rock-salt cesium iodide, (001) in-plane biaxial strain of +3% / GW (G0W0 from PBE) / calculated E_gap: 5.84 eV [measured: unstrained CsI (Pm-3m): band gap = 6.2 eV]
LiIn3As2Se2 [P-4m2] / r2SCAN / calculated E_gap: 0.78 eV
zinc-blende indium phosphide [F-43m], uniaxially strained by -3% along [110], zero transverse strain / HSE06 / calculated E_gap: 1.26 eV [measured: unstrained InP (cubic (-43m), F-43m): band gap = 1.35 eV]
Al8Te2Se3S3 [Cm], -2.25% biaxial strain in the (100) plane, other dimensions held / r2SCAN / calculated E_gap: 1.20 eV
Ba3ZrHf2O9 [P4/mmm], in the Ba3ZrTi2O9 lattice / HSE06 / calculated E_gap: 5.10 eV
ReWMoO9 [P2/m], in the CrWMoO9 lattice / PBE / calculated E_gap: 0.00 eV
Cd3ZnSe4 [P3m1], +1.5% shear strain between [11-20] and [1-100] / WC / calculated E_gap: 0.63 eV
GeSe [F-43m] / r2SCAN / calculated E_gap: 0.00 eV [measured: GeSe (orthorhombic, Pnma): band gap = 1.16 eV]
KCuH3 [I4/mcm], -1.2% uniaxial strain along [110] / HSE06 (remark: doubtful: the step to a band edge, which was taken from another method's bands, may not hold here) / calculated E_gap: 0.00 eV
Nb3W2Mo2 [Fmm2], +2.25% biaxial strain in the (001) plane, other dimensions held / PBEsol / calculated E_gap: 0.00 eV
CaAl2HfO6 [Imm2], uniaxial [100] strain of +1.2% / LDA / calculated E_gap: 4.03 eV
RhCo3 [P-6m2] / SCAN / calculated E_gap: 0.00 eV
Fe3Co5 [Pm] / WC / calculated E_gap: 0.00 eV
ZnGaAlSe4 [I-4], at p = 1 GPa / HSE06@PBE / calculated E_gap: 2.96 eV
NiBr2 (nickel(II) bromide) [P42/mnm] / rev-vdW-DF2 (remark: doubtful) / calculated E_gap: 0.00 eV [measured: NiBr2 (R-3m): band gap = 3.5 eV (single crystal, 100 K, photoconductivity)]
CdSb [Pbca], +1.5% biaxial strain in the (001) plane, other dimensions held / PBE / calculated E_gap: 0.00 eV [measured: unstrained CdSb (Pbca): band gap = 0.46 eV (298 K)]
Sc3Ga2AlN6 [Cm], in the Sc3In2AlN6 lattice / PBE / calculated E_gap: 1.11 eV
Sb3AsSe3 [R3m] / HSE06 / calculated E_gap: 1.28 eV
SbTe [P63/mmc], started as NiAs type / PBEsol / calculated E_gap: 0.00 eV
Hf2GeO6 [I4/mmm] / PBE / calculated E_gap: 0.00 eV
NiO [P42/mmc] / PBE / calculated E_gap: 0.00 eV [measured: NiO (Fm-3m): optical gap = 3.8 eV (at an unstated temperature, by optical reflectance)]
GeSiAs2O [Cc] / LDA / calculated E_gap: 0.67 eV
orthorhombic germanium monosulfide / rev-vdW-DF2 / calculated E_gap: 1.08 eV [measured: band gap = 1.6 eV]
Ta2O5 [Cmmm], started as P2/m / PBE / calculated E_gap: 1.97 eV [measured: Ta2O5 (phase not stated): band gap = 4.0 eV]